Simulation summary

Crystal; Symmetry; Functional; Cell volume per atom [Å^3/atom]; measured
NaHfF₅; C2/c, monoclinic; r2SCAN; 16.4; -
Y₂Ga₃Ge₃; Amm2, orthorhombic; r2SCAN+rVV10; 20.7; -
Li4BaSn4Te7; P-3m1; r2SCAN; 30.5; -
SbF3; C2/m; r2SCAN+rVV10; 16.2; SbF3 (Ama2): volume 16.76 Å³/atom (diffraction)
AgInSiTe₄; Pc, monoclinic; r2SCAN+rVV10; 31.7; -
NaTh₂Se₆; Pmm2, orthorhombic; r2SCAN+rVV10; 27.7; -
ZrHCl; R-3m; r2SCAN+rVV10; 15.2; -
PoTe; P-3m1; r2SCAN; 35.8; -
Ta₂MoRe; Fm-3m, cubic; PBEsol; 16.1; -
NaLiNiH4; Pmmm; r2SCAN; 9.8; -
CsHgSb; P6₃/mmc, hexagonal; PBEsol; 39.2; -
RbH₂IBr₂; Cm, monoclinic; r2SCAN+rVV10; 30.4; -